{"formula": "zircon-type holmium vanadate", "xc": "HSE06", "remark": "4f levels left out", "computed bandgap energy [eV]": 4.48, "measured": "band gap = 3.79 eV (optical absorption)"}
{"formula": "Cu₃GaAl₂O₆", "sg": "P3̄m1, trigonal", "xc": "HSE06", "computed bandgap energy [eV]": 3.00}
{"formula": "AlSi2ON3", "sg": "P21/m", "xc": "PBEsol", "computed bandgap energy [eV]": 3.62, "measured": "AlSi2ON3 (beta-sialon, P63/m): band gap = 6.2 eV (ceramic)"}
{"formula": "germanium monophosphide", "sg": "R3̄m, rhombohedral", "xc": "r²SCAN", "computed bandgap energy [eV]": 0.17, "measured": "GeP (C2/m): band gap = 0.9 eV"}
{"formula": "Zr₆C₂ON₂", "sg": "C2/m, monoclinic", "xc": "r²SCAN", "computed bandgap energy [eV]": 0.00}
{"formula": "NbVO₄", "sg": "I4₁md, tetragonal", "xc": "HSE06", "computed bandgap energy [eV]": 2.33}
{"formula": "rock-salt scandium mononitride", "xc": "HSE06", "computed bandgap energy [eV]": 0.91, "measured": "band gap = 0.9 eV"}
{"formula": "BaTaNbO6", "sg": "P-3", "xc": "r2SCANh", "computed bandgap energy [eV]": 5.16}
{"formula": "RbCuSe", "sg": "P6₃/mmc, hexagonal", "xc": "HSE06", "computed bandgap energy [eV]": 1.32}
{"formula": "Pt₂Sn₂TeS", "sg": "P2₁, monoclinic", "xc": "HSE06", "computed bandgap energy [eV]": 0.41}
{"formula": "Na₂UF₆", "sg": "P3̄, trigonal", "xc": "r2SCAN+U", "computed bandgap energy [eV]": 2.09}
{"formula": "MgB₂Se₄", "sg": "I4̄, tetragonal", "xc": "HSE06", "computed bandgap energy [eV]": 3.41}